Computed values

Q: What does r2SCAN+rVV10 give for Pb3SeO6 [Cmcm] (at 6 GPa)?
A: The volume is 16.4 Å³/atom.

Q: What does MACE-MPA-0 (machine-learned potential) give for Al1 In1 O3 [R3m] (biaxial ε_∥ = -0.75%, (101̄0) plane)?
A: The energy relative to the unstrained cell is 1.103 meV/atom and the mean in-plane stress, positive in tension is -2.131 GPa.

Task: estimate the GGA-PBEsol result for Hf3 O8 Sn1 [P4̄m2].
Answer: volume 11.0 Å³/atom

Q: What does rSCAN give for B2 Co1 Mn1 [Amm2]?
A: The density of states within about 0.2 eV of the Fermi level is 0.537 states/eV per atom, the mean Fermi velocity is 2.639 10⁵ m/s, the spin polarisation near the Fermi level is -30.43 % and the largest spin moment on one atom is 2.306 μB.

Task: estimate the GGA-PBEsol result for ordered Si₀.₅Ge₀.₅ [P3m1].
Answer: shear modulus (Hill average) 53.14 GPa, Young's modulus (Hill average) 131.0 GPa, elastic constant C11 160.5 GPa, elastic constant C12 51.22 GPa and elastic constant C13 31.33 GPa

Task: estimate the GGA-PBEsol result for In1 La1 O4 Sr1 [I4mm].
Answer: lowest optical phonon at the zone centre (negative if imaginary) -101.9 cm⁻¹, mean electronic relative permittivity 4.533, long-wavelength refractive index (mean over directions) 2.129 and birefringence (extraordinary less ordinary index) 0.077

Task: estimate the PET-OMat-S (machine-learned potential) result for Fe1 Sc2 Se4 [Fd3̄m].
Answer: volume 24.0 Å³/atom

Task: estimate the GGA-PBEsol result for Se7 Te5 [P1] (biaxial ε_∥ = -1%, (001) plane).
Answer: lattice constant a 5.452 Å, lattice constant b 8.122 Å, lattice constant c 8.364 Å, density 6.106 g/cm³, mean distance to the nearest neighbour 2.560 Å and shortest distance from Se to its first shell of neighbours 2.460 Å

Q: What does GGA-PBE give for C1 Hf1 N1 Nb1 [R3m]?
A: The volume is 11.6 Å³/atom.

Task: estimate the SCAN result for As1 Nb2 O10 Ta1 [Pm].
Answer: hole mass (harmonic mean over directions) 1.712 m_e

Q: What does EAM (force field) give for bcc Au?
A: The elastic constant C11 is 148.7 GPa, the elastic constant C12 is 156.7 GPa and the elastic constant C44 is 53.33 GPa.

Task: estimate the HSE result for O5 Ta2 [Pmmn].
Answer: theoretical smallest direct gap 4.366 eV
In experiments on O5 Ta2 (Amm2), the band gap is 4.0 eV (powder, diffuse reflectance).

Q: What does SevenNet-l3i5+D3(BJ) (machine-learned potential) give for Cd1 O3 Sn1 [R32]?
A: The volume is 13.3 Å³/atom.

Q: What does r2SCAN+rVV10 give for h-BN [P63/mmc] (+2.4% uniaxial strain along [1-100])?
A: The volume is 9.0 Å³/atom.
Experiment gives unstrained BN (P63/mmc) a volume of 9.04 Å³/atom (diffraction).

Task: estimate the GGA-PBE result for CsCl-type AgZn.
Answer: density 8.902 g/cm³, mean distance to the nearest neighbour 2.759 Å, lattice constant a 3.185 Å and mean distance from the Ag site to its 8 nearest neighbours 2.759 Å
In experiments on it, a = 3.162 Å (CsCl type (B2)).

Q: What does PBE+D3(BJ) give for S1 Se1 Ti1 [C2/m]?
A: The density of states within about 0.2 eV of the Fermi level is 0.218 states/eV per atom, the shear modulus (Hill average) is 31.12 GPa and the Young's modulus (Hill average) is 75.17 GPa.

Task: estimate the r²SCAN result for Cl3 Ni3 P3 Te1 [R3].
Answer: density of states within about 0.2 eV of the Fermi level 0.603 states/eV per atom

Task: estimate the GGA-PBE result for cubic Laves phase NaPt₂.
Answer: lowest optical phonon at the zone centre (negative if imaginary) 73.13 cm⁻¹

Q: What does GGA-PBE give for Ti2Si3C5 [R3m] (on the lattice of Zr2Si3C5)?
A: The hole mass (harmonic mean over directions) is 0.689 m_e.

Q: What does GGA-PBEsol give for Al2 As3 Ga1 [Imm2] (pressurized to 4.5 GPa)?
A: The theoretical band gap is 1.23 eV.

Q: What does AM05 give for ordered NiIn₁.₅Al₀.₅ [Cmmm] (in the Pt₂In₃Al lattice)?
A: The density of states within about 0.4 eV of the Fermi level is 0.530 states/eV per atom.

Q: What does HSEsol give for Ga1 P1?
A: The theoretical band gap is 2.25 eV.
Experiment gives it a band gap of 2.26 eV (zinc blende, indirect).

Task: estimate the GFN1-xTB (tight binding) result for GeSi2 [Imma] (at 3 GPa) (remark: doubtful: the gap is so narrow that the bands may be inverted).
Answer: mean electron mass 0.37 m_e

Task: estimate the LAK result for FePtNi2 [Pmma] (+3% biaxial strain in the (100) plane).
Answer: density of states within about 0.2 eV of the Fermi level 0.509 states/eV per atom, spin polarisation near the Fermi level -53.78 % and largest spin moment on one atom 3.406 μB